Simulation summary

Sc4Ba3O9 (space group R-3) was studied in the RPA on formation and cohesion (on PBEsol's orbitals), where its formation energy by the RPA equals -3.50 eV per atom and its cohesive energy by the RPA equals 6.09 eV per atom.

Within the RPA on formation and cohesion (on PBEsol's orbitals), Ni2LaP2 (space group P4/nmm) is found to have a formation energy by the RPA of -0.99 eV per atom.

Within the RPA on formation and cohesion (on PBEsol's orbitals), CaAl2Si2-type Cd2BaAs2 (remark: from grey As) is found to have a formation energy by the RPA of -0.74 eV per atom.

Sc2RhSi2 (space group C2/m) was studied in the RPA on formation and cohesion (on PBEsol's orbitals), where its formation energy by the RPA equals -0.98 eV per atom and its cohesive energy by the RPA equals 5.25 eV per atom.

Experimentally, Li3N (P6/mmm) has a formation enthalpy of -164 kJ/mol. β-Li3N was studied in the RPA on formation and cohesion (on PBEsol's orbitals), where its formation energy by the RPA equals -0.42 eV per atom and its cohesive energy by the RPA equals 2.73 eV per atom.

Within the RPA on formation and cohesion (on PBEsol's orbitals), Pt2MgSc2 (space group P4/mbm) is found to have a formation energy by the RPA of -1.02 eV per atom.

Experimentally, Sb2O5 (C2/c) has a formation enthalpy of -230 kcal/mol, or -1.42 eV/atom (298 K) and a cohesive energy of 4.2 eV per atom. Sb2O5 (space group C2/c) was studied in the RPA on formation and cohesion (on PBEsol's orbitals), where its formation energy by the RPA equals -1.36 eV per atom and its cohesive energy by the RPA equals 3.85 eV per atom.

Within the RPA on formation and cohesion (on PBEsol's orbitals), ordered ScSb0.5As0.5 (space group R-3m) is found to have a formation energy by the RPA of -1.26 eV per atom and a cohesive energy by the RPA of 4.45 eV per atom.

Measurements on VN (Fm-3m) find a formation enthalpy of -217.2 kJ/mol (298 K). Measurements on VN (NaCl type, Fm-3m) find a cohesive energy of 6.24 eV per atom. WC-type VN (space group P-6m2) was studied in the RPA on formation and cohesion (on PBE's orbitals), where its formation energy by the RPA equals -1.13 eV per atom and its cohesive energy by the RPA equals 6.09 eV per atom.

NaNbN2 (space group R-3m) was studied in the RPA on formation and cohesion (on PBEsol's orbitals), where its formation energy by the RPA equals -0.82 eV per atom.

Within the RPA on formation and cohesion (on PBEsol's orbitals), Ga3Ti2 (space group P4/m) (remark: from hcp Ti) is found to have a formation energy by the RPA of -0.50 eV per atom.

Rh2KAs2 (space group I4/mmm) was studied in the RPA on formation and cohesion (on PBEsol's orbitals) (remark: from grey As), where its formation energy by the RPA equals -0.58 eV per atom.

Within the RPA on formation and cohesion (on PBEsol's orbitals), SnS4 (space group P1) (remark: from white Sn) is found to have a formation energy by the RPA of -0.28 eV per atom.

Nb5SiB2 T2 phase was studied in the RPA on formation and cohesion (on PBEsol's orbitals), where its formation energy by the RPA equals -0.72 eV per atom.

Within the RPA on formation and cohesion (on PBEsol's orbitals), Mg3SbN (space group Pm-3m) is found to have a formation energy by the RPA of -0.76 eV per atom and a cohesive energy by the RPA of 3.09 eV per atom.

SnNi2Mg (space group Fm-3m) was studied in the RPA on formation and cohesion (on PBEsol's orbitals) (remark: from white Sn), where its formation energy by the RPA equals -0.31 eV per atom.

Within the RPA on formation and cohesion (on PBEsol's orbitals), NbTc2Al (space group Fm-3m) is found to have a formation energy by the RPA of -0.35 eV per atom.

Within the RPA on formation and cohesion (on PBEsol's orbitals), SrAl2Ge2 (space group P-3m1) is found to have a formation energy by the RPA of -0.48 eV per atom and a cohesive energy by the RPA of 3.52 eV per atom.

ZrSb (space group P6_3/mmc) was studied in the RPA on formation and cohesion (on PBEsol's orbitals) (remark: from hcp Zr), where its formation energy by the RPA equals -0.78 eV per atom.

Within the RPA on formation and cohesion (on PBEsol's orbitals), LiSrAs (space group Pnma) (remark: from grey As) is found to have a formation energy by the RPA of -1.16 eV per atom.

Within the RPA on formation and cohesion (on PBEsol's orbitals), InZr (space group P4/mmm) (remark: from hcp Zr and fcc In) is found to have a formation energy by the RPA of -0.41 eV per atom.

Experimentally, CeN (Fm-3m) has a formation enthalpy of -78.2 kcal/mol (298 K). B1 CeN was studied in the RPA on formation and cohesion (on PBE's orbitals), where its formation energy by the RPA equals -1.65 eV per atom.

Experimentally, TiS (P63/mmc) has a formation enthalpy of -65 kcal/mol (298 K). TiS (space group P-6m2) was studied in the RPA on formation and cohesion (on PBE's orbitals), where its formation energy by the RPA equals -1.61 eV per atom and its cohesive energy by the RPA equals 5.18 eV per atom.

AuYGe (space group P6_3mc) was studied in the RPA on formation and cohesion (on PBEsol's orbitals), where its formation energy by the RPA equals -0.89 eV per atom and its cohesive energy by the RPA equals 4.53 eV per atom.

Ba2SrY4O9 (space group R3) was studied in the RPA on formation and cohesion (on PBEsol's orbitals), where its formation energy by the RPA equals -3.48 eV per atom and its cohesive energy by the RPA equals 6.16 eV per atom.

Within the RPA on formation and cohesion (on PBEsol's orbitals), beta-Zn2BaP2 is found to have a formation energy by the RPA of -0.78 eV per atom and a cohesive energy by the RPA of 2.91 eV per atom.

Experiment gives SnTe (Fm-3m) a formation enthalpy of -61.1 kJ/mol, or -0.317 eV/atom (cubic). Within the RPA on formation and cohesion (on PBEsol's orbitals), rock-salt SnTe (space group Fm-3m) (remark: from white Sn) is found to have a formation energy by the RPA of -0.31 eV per atom.

cubic perovskite NiCaH3 was studied in the RPA on formation and cohesion (on PBE's orbitals), where its formation energy by the RPA equals -0.39 eV per atom and its cohesive energy by the RPA equals 2.90 eV per atom.

Experimentally, SrSi2 (I41/amd) has a formation enthalpy of -120.9 kJ/mol (298 K, Knudsen effusion mass spectrometry and weight loss). cubic SrSi2 was studied in the RPA on formation and cohesion (on PBEsol's orbitals), where its formation energy by the RPA equals -0.37 eV per atom and its cohesive energy by the RPA equals 3.77 eV per atom.

Al2IrRh (space group Fm-3m) was studied in the RPA on formation and cohesion (on PBEsol's orbitals), where its formation energy by the RPA equals -1.04 eV per atom.

Within the RPA on formation and cohesion (on PBEsol's orbitals), InLi3 (space group Fm-3m) (remark: from fcc In) is found to have a formation energy by the RPA of -0.24 eV per atom.

RhNiAs (space group P4/nmm) was studied in the RPA on formation and cohesion (on PBEsol's orbitals), where its formation energy by the RPA equals -0.40 eV per atom.